{"formula": "Mn3CrV4", "sg": "P4/mmm, no. 123", "xc": "r²SCAN", "volume [Å³ per atom]": 12}
{"formula": "Ga5AlN3As3", "sg": "P3m1", "xc": "GGA-PBEsol", "volume [Å³ per atom]": 16}
{"formula": "Ni2Pt3Ti5Ge5", "sg": "C2, no. 5", "case": "under 5 GPa", "xc": "r²SCAN", "volume [Å³ per atom]": 16}
{"formula": "Pt3Co", "sg": "Pm-3m, no. 221", "case": "(110)-plane biaxial strain: -1%", "xc": "PET-OMat-S (machine-learned potential)", "volume [Å³ per atom]": 14, "measured": "unstrained Pt3Co (Pm-3m): volume 14.06 Å³/atom (diffraction)"}
{"formula": "GaNiAgSc", "sg": "P-6m2, no. 187", "xc": "r²SCAN", "volume [Å³ per atom]": 16}
{"formula": "TiHf5C2N4", "sg": "C2/m, no. 12", "case": "(001)-plane biaxial strain: +0.5%", "xc": "PET-MAD-S 1.6 (machine-learned potential)", "volume [Å³ per atom]": 12}
{"formula": "beta-GaS", "sg": "P63/mmc", "xc": "HSE06+D3", "volume [Å³ per atom]": 22, "measured": "volume 21.57 Å³/atom (diffraction)"}
{"formula": "Ni2LaMgSb2", "sg": "P-3m1, no. 164", "xc": "r²SCAN", "volume [Å³ per atom]": 20}
{"formula": "Ni4CuCo3", "sg": "Cm, no. 8", "xc": "EAM (force field)", "volume [Å³ per atom]": 11}
{"formula": "full-Heusler GaCo2Fe", "case": "(001)-plane biaxial strain: -1.6%", "xc": "r²SCAN", "volume [Å³ per atom]": 11, "measured": "unstrained GaCo2Fe (Fm-3m): volume 11.80 Å³/atom (diffraction)"}
{"formula": "InKS2", "sg": "Pna2_1, no. 33", "case": "(100)-plane biaxial strain: -1%", "xc": "PET-OMAD-S+D3(BJ) (machine-learned potential)", "volume [Å³ per atom]": 26, "measured": "unstrained InKS2 (C2/c): volume 27.91 Å³/atom (diffraction)"}
{"formula": "Cu2CdGeS2Te2", "sg": "Fmm2", "case": "+1.5% uniaxial strain along [001]", "xc": "PET-MAD-S 1.6+D3(BJ) (machine-learned potential)", "volume [Å³ per atom]": 24}
{"formula": "ZrRhAl5", "sg": "P4/mmm", "xc": "HSE", "volume [Å³ per atom]": 17}
{"formula": "C6H10Cl4N4Sn", "sg": "P-1, no. 2", "xc": "rVV10", "volume [Å³ per atom]": 13}
{"formula": "Ga4InAuSe8", "sg": "P-42m, no. 111", "xc": "GGA-PBEsol", "volume [Å³ per atom]": 25}
{"formula": "Fe3Ni", "sg": "P2/m", "xc": "rev-vdW-DF2", "volume [Å³ per atom]": 11}
{"formula": "Zn8SSe2Te5", "sg": "Pmm2, no. 25", "xc": "GGA-PBEsol", "volume [Å³ per atom]": 25}
{"formula": "RuCu8", "sg": "I4/mmm, no. 139", "xc": "r2SCAN+SOC", "volume [Å³ per atom]": 12}
{"formula": "H3PO4", "sg": "Cm", "xc": "HSE06+D3", "volume [Å³ per atom]": 10, "measured": "H3PO4 (P212121): volume 8.72 Å³/atom (295 K, diffraction)"}
{"formula": "FrKNaP", "sg": "P-3m1", "xc": "r2SCAN+D3(BJ)+SOC", "remark": "doubtful: it relaxed to a cell whose proportions differ from the given one's by over 8%", "volume [Å³ per atom]": 36}
{"formula": "CuAg7", "sg": "Fm-3m", "case": "+1% biaxial strain in the (100) plane", "xc": "r²SCAN", "volume [Å³ per atom]": 17}
{"formula": "Pt2NbSe6", "sg": "C2/m, no. 12", "xc": "r2SCAN+D3(BJ)", "volume [Å³ per atom]": 23}
{"formula": "Ag2CdSiTe4", "sg": "I-42m", "xc": "r²SCAN", "volume [Å³ per atom]": 32}
{"formula": "Fe2Mn2Sc4Si3Ge", "sg": "Pm, no. 6", "case": "(010)-plane biaxial strain: -3%", "xc": "r²SCAN", "volume [Å³ per atom]": 16}
{"formula": "stannite ZnCu2GeSe4", "sg": "I-42m, no. 121", "case": "(100)-plane biaxial strain: +2%", "xc": "LDA", "volume [Å³ per atom]": 21, "measured": "unstrained ZnCu2GeSe4 (I-42m): volume 21.73 Å³/atom (diffraction)"}
{"formula": "Rh2Pd3", "sg": "R-3m", "case": "at 4 GPa", "xc": "PET-OMAD-S (machine-learned potential)", "volume [Å³ per atom]": 14}
{"formula": "FeRuP4", "sg": "P2/m, no. 10", "case": "(001)-plane biaxial strain: +2%", "xc": "HSE", "volume [Å³ per atom]": 14}
{"formula": "ScPd2Ga4", "sg": "R-3m", "case": "+1% uniaxial strain along [11-20]", "xc": "PET-OMAD-S (machine-learned potential)", "volume [Å³ per atom]": 16}
{"formula": "C38H52N2S2", "sg": "P-1, no. 2", "xc": "HSE06+D3", "volume [Å³ per atom]": 9, "measured": "volume 8.95 Å³/atom (100 K, diffraction)"}
{"formula": "InCuMn2", "sg": "F-43m, no. 216", "xc": "GGA-PBEsol", "volume [Å³ per atom]": 14}
{"formula": "Sn2Cu3Pd4", "sg": "C2/m, no. 12", "xc": "r2SCAN+D3(BJ)-ATM", "volume [Å³ per atom]": 15}
{"formula": "AgAlSeSO8", "sg": "C2/m", "case": "C2/m order with 0% unlike pairs", "xc": "MACE-MPA-0+D3(BJ) (machine-learned potential)", "remark": "doubtful: it relaxed to a cell whose proportions differ from the given one's by over 8%", "volume [Å³ per atom]": 13}